DFT results

bcc Cu
functional: r²SCAN
volume: 11.5 Å³/atom
experimental value: Cu (Fm-3m): volume = 11.50 Å³/atom (diffraction)

Ca2ZnSn (Fm-3m, #225)
functional: PBEsol
volume: 25.6 Å³/atom

Ni5Cu2Au2 (Immm, #71), +1% biaxial strain in the (001) plane
functional: PBEsol
volume: 12.2 Å³/atom

Li2RhGa (F-43m, #216), -2.4% biaxial strain in the (001) plane
functional: HSE06
volume: 13.0 Å³/atom
experimental value: unstrained Li2RhGa (F-43m): volume = 13.72 Å³/atom (diffraction)

RhAl5 (P4/mmm, #123)
functional: PBEsol
volume: 15.3 Å³/atom

ordered BeGe0.5Si0.5As2 (P1, #1)
functional: r²SCAN
volume: 19.4 Å³/atom

Li2O (I41/amd)
functional: SevenNet-l3i5 (machine-learned potential)
volume: 9.5 Å³/atom
experimental value: Li2O (Fm-3m): volume = 8.19 Å³/atom (diffraction)

Ag2Bi2ZrO4Se2 (I4/mmm)
functional: PBEsol
volume: 16.2 Å³/atom

Nd2MnIr2 (C2/m)
functional: PET-OMat-S (machine-learned potential)
remark: doubtful
volume: 21.6 Å³/atom

BaSrScTiO6 (F-43m, #216)
functional: r²SCAN
volume: 13.2 Å³/atom

V3InN (Cmcm, #63)
functional: PBEsol
volume: 13.1 Å³/atom

dimorphite (As4S3) (Pnma, #62), -1% biaxial strain in the (001) plane
functional: rev-vdW-DF2
volume: 25.4 Å³/atom
experimental value: unstrained As4S3 (Pnma): volume = 26.28 Å³/atom (diffraction)

BaBiAlS4 (C2/m, #12)
functional: PET-OMAD-S (machine-learned potential)
volume: 27.6 Å³/atom

CoN (F-43m, #216)
functional: PET-OMat-S (machine-learned potential)
volume: 9.6 Å³/atom

CaIn5O8 (F-43m), at 15 GPa
functional: SevenNet-0 (machine-learned potential)
volume: 13.4 Å³/atom

MgScIr4 (F-43m, #216), +0.5% uniaxial strain along [111]
functional: HSE06
volume: 16.4 Å³/atom

HgCu5 (P4/mmm)
functional: PET-MAD-S 1.6 (machine-learned potential)
volume: 13.1 Å³/atom

hexagonal-diamond Ge (P63/mmc)
functional: GFN1-xTB (tight binding)
volume: 24.4 Å³/atom
experimental value: Ge (Fd-3m): volume = 22.63 Å³/atom (298 K, diffraction)

Tl2AuI3Br2 (P-1, #2)
functional: HSE06
volume: 40.9 Å³/atom

ordered CdS0.5Te0.5 (R3m, #160), R3m order with 12% unlike pairs
functional: Stillinger-Weber (force field)
volume: 29.1 Å³/atom

KAu2P (I-42d, #122), -0.75% biaxial strain in the (001) plane
functional: TPSS
volume: 31.2 Å³/atom

AuCd-type NbPt
functional: r2SCAN-L
volume: 16.5 Å³/atom

NaAuSe (P63/mmc, #194)
functional: LDA
volume: 21.5 Å³/atom

simple cubic BaBiO3, at 6 GPa
functional: r²SCAN
volume: 16.0 Å³/atom
experimental value: BaBiO3 (C2/m) at ambient pressure: volume = 16.51 Å³/atom (diffraction)